{"compound": "Au3Na5O4", "space_group": "I4/mmm, No. 139", "method": "r²SCAN", "calculated bandgap [eV]": 0.5}
{"compound": "PbCd4S5", "space_group": "I4/mmm, No. 139", "method": "PBE", "calculated bandgap [eV]": 0.0}
{"compound": "BaTiO3", "space_group": "Pm-3m", "system": "on the lattice of BaZrO3", "method": "GLLB-SC", "calculated bandgap [eV]": 3.1, "measured": "unstrained BaTiO3 (Pm-3m): band gap = 3.41 eV (thermal gap from high-temperature equilibrium conductivity (above 600 C), conductivity minimum vs PO2)"}
{"compound": "Hg2NBr", "space_group": "R3m, No. 160", "system": "under 2 GPa pressure", "method": "r2SCAN+D3(BJ)", "calculated bandgap [eV]": 0.0}
{"compound": "Ca2LaFeO6", "space_group": "R-3, No. 148", "system": "(0001) plane strained biaxially by -3.6%", "method": "PBE+U", "calculated bandgap [eV]": 0.9}
{"compound": "21R-SiC", "method": "PBE", "calculated bandgap [eV]": 1.9, "measured": "band gap = 2.86 eV (21R, exciton energy gap, at 4.2 or 6 K)"}
{"compound": "zinc-blende ScN", "space_group": "F-43m, No. 216", "method": "PBEsol", "calculated bandgap [eV]": 2.4, "measured": "ScN (Fm-3m): band gap = 0.9 eV"}
{"compound": "SrPbTi2O6", "space_group": "P4/mmm, No. 123", "method": "PBE+U", "calculated bandgap [eV]": 2.2, "measured": "Pb0.5Sr0.5TiO3 (alloy): optical gap = 3.55 eV (film)"}
{"compound": "GaAl3O6", "space_group": "R3, No. 146", "method": "RPBE+D3", "calculated bandgap [eV]": 4.9, "measured": "GaAl3O6 (alloy, R-3c): band gap = 7.88 eV (film, XPS energy-loss onset)"}
{"compound": "Ba2ZrPbO6", "space_group": "I4/m", "method": "HSE06", "calculated bandgap [eV]": 3.7}
{"compound": "TiSi4C5", "space_group": "R3m", "system": "-1% biaxial strain in the (0001) plane", "method": "PBEsol", "calculated bandgap [eV]": 0.8}
{"compound": "antiperovskite Ca3PbO", "space_group": "Pm-3m, No. 221", "method": "HSEsol", "calculated bandgap [eV]": 0.3}
{"compound": "AlPN2", "system": "atomically thin sheet, both in-plane lattice constants changed by +1.6%", "method": "HSE06", "calculated bandgap [eV]": 2.4}
{"compound": "WMoS4", "space_group": "P-6m2, No. 187", "system": "under 1.5 GPa pressure", "method": "GFN1-xTB (tight binding)", "calculated bandgap [eV]": 1.0, "measured": "WMoS4 (alloy, P63/mmc) at ambient pressure: band gap = 1.4 eV (photoluminescence at ambient conditions)"}
{"compound": "InLu3O6", "space_group": "Pm, No. 6", "method": "rSCAN", "calculated bandgap [eV]": 2.6}
{"compound": "InAlO3", "space_group": "I4/mcm, No. 140", "system": "lattice fixed to that of LaAlO3", "method": "HSE06@PBE", "calculated bandgap [eV]": 1.4}
{"compound": "O1-NiO2", "system": "(0001) plane strained biaxially by -1.5%", "method": "HSE06", "calculated bandgap [eV]": 2.5}
{"compound": "FeNiB", "space_group": "Ima2, No. 46", "system": "(001) plane strained biaxially by +1.2%", "method": "WC", "calculated bandgap [eV]": 0.0}
{"compound": "AgAlSSe", "space_group": "Cc, No. 9", "system": "(010) plane strained biaxially by -0.75%", "method": "HSE06@PBE", "calculated bandgap [eV]": 2.5}
{"compound": "C3Si", "space_group": "P3m1, No. 156", "system": "applied [0001]–[1-100] shear of +2.4%", "method": "HSE06@PBE", "calculated bandgap [eV]": 2.1}
{"compound": "α-Si3N4", "system": "applied [1-100]–[0001] shear of +3%", "method": "PBE", "calculated bandgap [eV]": 4.6, "measured": "unstrained Si3N4 (P31c): optical gap = 5.6 eV (powder, diffuse reflectance edge)"}
{"compound": "Cs2PtH6", "space_group": "Fm-3m, No. 225", "method": "HSE06@PBE", "calculated bandgap [eV]": 4.8}
{"compound": "Co3PtNi4Si4", "space_group": "Pm, No. 6", "method": "PBE", "calculated bandgap [eV]": 0.0}
{"compound": "In2CS", "space_group": "R3m, No. 160", "method": "HSE06+D3(BJ)", "calculated bandgap [eV]": 0.4}
{"compound": "GeSiBi2Cl2", "space_group": "Pmm2, No. 25", "method": "r2SCAN+rVV10", "calculated bandgap [eV]": 0.0}
{"compound": "Sr4AlTaO8", "space_group": "C2/m, No. 12", "method": "PBEsol", "calculated bandgap [eV]": 3.0}
{"compound": "CuTa3O8", "space_group": "Pmmn, No. 59", "system": "lattice fixed to that of NaTa3O8", "method": "PBE", "calculated bandgap [eV]": 0.5}
{"compound": "HfGeSi2O8", "space_group": "Immm", "method": "HSE06", "calculated bandgap [eV]": 4.5}
{"compound": "t-LaVO4", "system": "(100) plane strained biaxially by +2%", "method": "AM05", "calculated bandgap [eV]": 2.9, "measured": "unstrained LaVO4 (monoclinic monazite, P21/c): band gap = 3.5 eV (powder)"}
{"compound": "Zn2SeTe", "space_group": "R3m, No. 160", "system": "ε_[0001] = +2%, uniaxial", "method": "PBE0@PBE", "calculated bandgap [eV]": 2.0, "measured": "unstrained ZnSe0.5Te0.5 (alloy, F-43m): band gap = 2.12 eV"}
{"compound": "In2AlP2As", "space_group": "Imm2, No. 44", "method": "PBEsol", "calculated bandgap [eV]": 1.0}
{"compound": "Cu2SSe", "space_group": "P3m1, No. 156", "system": "under 10 GPa pressure", "method": "PBE", "calculated bandgap [eV]": 0.0}